First-principles data

Calculations on LaTiTaO6 [P-31c] (-0.5% biaxial strain in the (0001) plane) with GGA-PBEsol yield a volume of 13.3 Å³/atom.

Calculations on triclinic ordered Pt$_{5}$Si$_{0.5}$Ge$_{0.5}$ [No. 2] with HSE12s (remark: doubtful: the cells may differ in a second way, such as a distortion that only some of them made, so their differences needn't come from the stated change) yield a density of states within about 0.4 eV of the Fermi level of 0.571 states/eV per atom.

Calculations on Li6SbAs [P4/mmm] (1 + 1 superlattice) with WC yield a calculated band gap of 0.82 eV.

Calculations on orthorhombic HgS$_{2}$TeZn$_{2}$ [No. 44] with GGA-PBEsol yield a shear modulus (Hill average) of 21.49 GPa, a Young's modulus (Hill average) of 57.80 GPa, a Poisson's ratio (Hill average) of 0.345, a longitudinal speed of sound in a polycrystal of 3.859 km/s, a transverse speed of sound in a polycrystal of 1.879 km/s and an elastic Debye temperature of 218.6 K.

With LDA, we obtain for Hf2VS3Te3 [P3m1] a net moment of 0.13 μB/atom.

Calculations on orthorhombic Y$_{2}$ScGaN$_{4}$ (yttrium scandium gallium nitride) [No. 47] with LDA yield an energy of formation of -1.76 eV/atom.

Calculations on tetragonal AlN (aluminum nitride) [No. 136] with WC yield a calculated smallest direct gap of 3.845 eV. Experiment gives AlN (F-43m) a smallest direct gap of 5.93 eV (film, spectroscopic ellipsometry).

With r2SCAN+SOC, we obtain for CaLaZn2As2 [P-3m1] a volume of 22.5 Å³/atom.

Calculations on tetragonal AsIn$_{2}$N [No. 115] (ε$_{biax}$ = -2.4% in the (001) plane, all other strains zero) with GGA-PBEsol yield a calculated band gap of 0.00 eV.

Calculations on orthorhombic Rb$_{4}$AuI$_{3}$ (rubidium gold iodide) [No. 65] (at 2 GPa) with GGA-PBEsol yield a volume of 41.0 Å³/atom.

Calculations on tetragonal BaGe$_{2}$SiZn$_{4}$ [No. 123] with HSE03 yield a calculated band gap of 0.00 eV.

With r2SCANh, we obtain for rutile SnO2 [P42/mnm] (+3.6% uniaxial strain along [001], other dimensions held) a calculated smallest direct gap of 2.100 eV. Experimentally, unstrained SnO2 (rutile, P42/mnm) has a band gap of 3.7 eV.

Calculations on BaBiO3 [R3] with GGA-PBEsol yield an energy of formation of -1.82 eV/atom.

Calculations on La4Te2Se2H3F [Cm] with PET-MAD-S 1.6 (machine-learned potential) yield a bulk modulus of 67 GPa.

With GGA-PBEsol, we obtain for In2BNP2 [Cm] an elastic Debye temperature of 409.5 K.

With GGA-PBEsol, we obtain for hexagonal intermetallic MgScGa [No. 194] a density of states within about 0.2 eV of the Fermi level of 0.241 states/eV per atom.

Calculations on orthorhombic intermetallic Ru$_{3}$CdAl$_{4}$ [No. 47] with HSEsol yield a calculated band gap of 0.00 eV.

With r2SCAN+rVV10, we obtain for Sc6AlN7 [Immm] a volume of 10.9 Å³/atom.

With GGA-PBEsol, we obtain for trigonal Dy$_{2}$O$_{2}$Se [No. 164] an energy of formation of -3.06 eV/atom.

Calculations on orthorhombic As$_{2}$B$_{3}$Sb [No. 44] (+2.4% (010) biaxial strain) with r²SCAN yield a calculated band gap of 1.08 eV.

Calculations on VCr3B2 [Fmm2] (+1.6% uniaxial strain along [001], other dimensions held) with PET-OMat-S (machine-learned potential) yield an energy relative to the unstrained cell of 3.599 meV/atom and a uniaxial stress, positive in tension of 7.237 GPa.

Calculations on tetragonal CsNaCdTe$_{2}$ (cesium sodium cadmium telluride) [No. 119] with GGA-PBEsol (remark: without LO-TO splitting) yield a top optical phonon of 207 cm-1.

Calculations on monoclinic Ag$_{3}$BrF$_{4}$Na$_{2}$ [No. 8] with HSE06 yield a mean electron mass of 0.44 m_e.

Calculations on BeHgPb2As4 [I-42m] (on the lattice of BeHgSn2As4) with HSEsol yield a calculated band gap of 0.00 eV.